Calculated properties

NiPd2Te2 (P-4m2) was studied in r2SCAN, where its enthalpy of formation equals -0.22 eV/atom.
Within r2SCAN, NaHfI5 (Pnna, orthorhombic) is found to have an atomic volume of 40.7 Å³ per atom.
barytocalcite Ba0.5Ca0.5CO3 was studied in r2SCAN, where its bulk modulus B0 equals 64 GPa. Measurements on it find a bulk modulus of 57 GPa (barytocalcite, monoclinic, single crystal, 300 K, high-pressure single-crystal and powder XRD).
Within r2SCANh, ordered Ge0.5Si0.5O2 (P-42_1m, tetragonal) is found to have a calculated Eg of 6.18 eV.
ThMoB4 (Cmmm, orthorhombic) was studied in r2SCAN, where its volumetric mass density equals 9.02 g/cc, its ΔE vs. competing phases equals -18 meV atom⁻¹, its atomisation energy per atom equals 6.66 eV/atom and its Fermi-level density of states equals 0.33 per eV per atom. Measurements on it find a density of 9.05 g/cm³ (X-ray density, X-ray diffraction).
Within PBEsol+DMFT at 600 K, paramagnetic, Cs2MnAt4 (I-42m, tetragonal) (double counting: following, kelvin: 600) is found to have a max. long-lived local moment mz (DMFT, PM phase) of 4.8 Bohr magnetons and a largest equal-time local moment along one axis in DMFT of 4.84 Bohr magnetons.
Within r2SCAN, manganese monoxide (F-43m, cubic) is found to have an enthalpy of formation of -1.91 eV/atom. Experimentally, MnO (Fm-3m) has a formation enthalpy of -385.2 kJ/mol, or -1.996 eV/atom (powder, tabulated thermochemical value).
LiTl2RhCl6 (P-3m1) was studied in r2SCAN+rVV10, where its enthalpy of formation equals -1.32 eV/atom.